Within GFN1-xTB (tight binding), Co3Si (space group P63/mmc) (+2% [0001] uniaxial strain) is found to have an average volume per atom of 10.6 Å3/atom. Hf6CoSe2 (space group P-62m) was studied in PET-OMat-S (machine-learned potential), where its average volume per atom equals 18.9 Å3/atom. VCu8 (space group I4/mmm) was studied in r2SCAN, where its average volume per atom equals 12.0 Å3/atom. MgPtF6 (space group P-31c) was studied in r2SCAN, where its average volume per atom equals 12.0 Å3/atom. Sc2S2Te (space group Immm) (+1.5% biaxial strain in the (001) plane) was studied in PET-MAD-S 1.6 (machine-learned potential), where its average volume per atom equals 25.9 Å3/atom. Within r2SCAN, Fe12NiPd3 (space group Pm-3m) is found to have an average volume per atom of 12.6 Å3/atom. PdAuP2 (space group P-3m1) (at 2 GPa) was studied in PBEsol, where its average volume per atom equals 16.3 Å3/atom. TiAl2 (space group I41/amd) (-1.6% biaxial strain in the (100) plane) was studied in PBEsol, where its average volume per atom equals 15.2 Å3/atom. Measurements on unstrained TiAl2 (Cmmm) find a volume of 16.09 Å³/atom (diffraction). Within r2SCAN+rVV10, Mg2Ge2Se3Te3 (space group Cm) (+1% biaxial strain in the (001) plane) is found to have an average volume per atom of 26.9 Å3/atom. MnFe3PdNi3 (space group Imm2) was studied in MACE-MPA-0 (machine-learned potential), where its average volume per atom equals 12.2 Å3/atom. C14H10Br4FeS9 (space group P-1) was studied in BEEF-vdW, where its average volume per atom equals 18.2 Å3/atom. Experiment gives it a volume of 16.32 Å³/atom (296 K, diffraction). Au9InSn2 (space group P-6m2) was studied in PBEsol, where its average volume per atom equals 20.1 Å3/atom. AgPtCu2 (space group P2/c) ((001) in-plane biaxial strain of +2%) was studied in PET-MAD-S 1.6 (machine-learned potential), where its average volume per atom equals 14.5 Å3/atom. Fe4Co4PtNi (space group Amm2) (at 5 gigapascals) was studied in PET-OMat-S (machine-learned potential), where its average volume per atom equals 10.6 Å3/atom. Within PBEsol, Nb4Al (space group Fmmm) (+0.75% [001] uniaxial strain) is found to have an average volume per atom of 17.2 Å3/atom. Within r2SCAN, Ba2FePtO6 (space group Fm-3m) is found to have an average volume per atom of 13.0 Å3/atom. Within PBEsol, Ba3SrPd4Te4 (space group C2) ((010) in-plane biaxial strain of +0.75%) is found to have an average volume per atom of 28.2 Å3/atom. Within B3LYP, Mg6Si2NF (space group Fm-3m) ((111) in-plane biaxial strain of +0.8%) is found to have an average volume per atom of 15.9 Å3/atom. Within WC, rutile tin dioxide is found to have an average volume per atom of 12.1 Å3/atom. In experiments on it, the volume is 11.91 Å³/atom (diffraction). Within rev-vdW-DF2, TaMo2S3Se3 (space group Cm) ((001) in-plane biaxial strain of +1.5%) is found to have an average volume per atom of 20.0 Å3/atom. bismuth (space group Pnma) (at 4 gigapascals) was studied in PET-OMAD-S (machine-learned potential), where its average volume per atom equals 30.3 Å3/atom. Experimentally, Bi (R-3m) at ambient pressure has a volume of 35.38 Å³/atom (diffraction). Within r2SCAN+rVV10, NbPt4S6Se4 (space group P3m1) (+0.8% uniaxial strain along [11-20]) is found to have an average volume per atom of 20.2 Å3/atom. Within rev-vdW-DF2, 1T-PtSe2 (space group P-3m1) (+0.75% biaxial strain in the (0001) plane) is found to have an average volume per atom of 20.6 Å3/atom. When unstrained PtSe2 (P-3m1) is measured, the volume is 20.18 Å³/atom (diffraction). Within PBEsol, GdRu2GeSi (space group I4mm) is found to have an average volume per atom of 16.9 Å3/atom.